First-principles data

crystal & space group & case & theory & remark & result & experiment \\
\hline
Hf2ZrTiS8 & - & atomically thin sheet & r2SCAN & - & ionization potential (IP) 6.48 eV & - \\
SnTi2SiO8 & Cmm2 & - & PBEsol & - & average volume per atom 10.1 Å^3/atom & - \\
otavite (cadmium carbonate) & R-3c & +0.75% (10-10) biaxial strain & r2SCAN & doubtful & harmonic mean of the directional hole effective masses 1.658 m_0 & - \\
SnGeO3 & Cm & - & HSE06@PBE & doubtful: the step to a band edge, which was taken from another method's bands, may not hold here & calculated energy band gap 0.35 eV & - \\
GeC3O8 & C2 & - & r2SCAN & - & average volume per atom 8.9 Å^3/atom & - \\
Cd4SSe3 & Pmm2 & at 2 GPa & rev-vdW-DF2 & doubtful & density of states N(E) averaged over approximately EF ± 0.2 eV 0.158 states/eV per atom & - \\
CoPtPd & P3m1 & - & PBEsol & - & net magnetic moment μ 0.85 μ_B/atom & - \\
rock-salt VC & Fm-3m & -2% biaxial strain in the (001) plane & rev-vdW-DF2 & - & density of states N(E) averaged over approximately EF ± 0.2 eV 0.537 states/eV per atom; Fermi-surface average of vF 4.856 10⁵ m/s; strain energy Es 17.98 meV atom⁻¹; average in-plane stress (tensile positive) -17.06 GPa & - \\
Tl2O & - & sheet, -3% biaxial strain in its plane & PBEsol & - & ionization potential (IP) 4.86 eV & - \\
8H-zinc sulfide & - & -1% (0001) biaxial strain & Stillinger-Weber (force field) & - & average volume per atom 19.6 Å^3/atom & unstrained ZnS (8-layer polytype, P63mc): volume = 19.71 Å³/atom (diffraction) \\
FeCoPdNi & Pmmm & - & PET-OMat-S (machine-learned potential) & - & G_VRH 82.90 GPa; isotropic Young's modulus in the Voigt–Reuss–Hill (VRH) scheme 215.5 GPa & - \\
TaNbN2 & P-6m2 & - & PBE & - & density ρ 11.45 g/cm^3; mean NN distance 2.235 Å; unit-cell parameter a 2.956 Å; c-axis length 5.784 Å; mean N-site bond distance (CN = 6) 2.237 Å & - \\
ScCu2GaO4 & P312 & - & PBEsol & - & unit-cell parameter a 5.357 Å; c-axis length 11.39 Å; density ρ 5.382 g/cm^3; mean NN distance 1.886 Å; shortest O–neighbor distance in the first coordination shell 1.827 Å; longest O–neighbour distance in the first coordination sphere 2.121 Å & - \\
SrCu3Mn4O12 & Im-3 & - & PBE+U & - & largest on-site spin moment 3.750 μB & - \\
Ni5Au2 & C2/m & -1% (001) biaxial strain & PBE & - & density of states N(E) averaged over approximately EF ± 0.2 eV 1.681 states/eV per atom; spin polarization around the Fermi energy -77.29 %; largest on-site spin moment 0.548 μB; strain energy Es 1.615 meV atom⁻¹; average in-plane stress (tensile positive) -2.081 GPa & - \\
potassium hexabromoselenate (K2SeBr6) & Fm-3m & - & PET-OMAD-S (machine-learned potential) & - & average volume per atom 30.8 Å^3/atom & volume = 30.91 Å³/atom (diffraction) \\
InAl3O6 & Cm & - & PBE & - & ΔHf -2.48 eV/atom & - \\
α-vanadium pentoxide & Pmmn & - & LDA & doubtful: it relaxed to a cell whose proportions differ from the given one's by over 8% & G_VRH 49.53 GPa; isotropic Young's modulus in the Voigt–Reuss–Hill (VRH) scheme 129.5 GPa & - \\
magnesium orthosilicate (Mg2SiO4) & P-3m1 & +3% (10-10) biaxial strain & PET-OMat-S+D3(BJ) (machine-learned potential) & - & average volume per atom 10.9 Å^3/atom & unstrained Mg2SiO4 (Pnma): volume = 10.31 Å³/atom (77 K, diffraction) \\
Co2NiIn & I4/mmm & -1.2% (001) biaxial strain & r2SCAN & - & calculated energy band gap 0.00 eV & - \\
Li2InFeS4 & F222 & - & PBE & - & net magnetic moment μ 0.00 μ_B/atom & - \\
Zr2Ti2NbN5 & Immm & at 16 GPa & PBE & - & density of states N(E) averaged over approximately EF ± 0.2 eV 0.379 states/eV per atom & - \\
palladium antimonide (PdSb) & F-43m & - & LAK & - & average volume per atom 28.6 Å^3/atom & PdSb (P63/mmc): volume = 20.10 Å³/atom (diffraction) \\
Ga2AlAs3 & Imm2 & +1.6% strain applied along the [010] axis & GFN1-xTB (tight binding) & - & lowest optical phonon frequency at Γ (imaginary shown as negative) 61.81 cm^-1 & - \\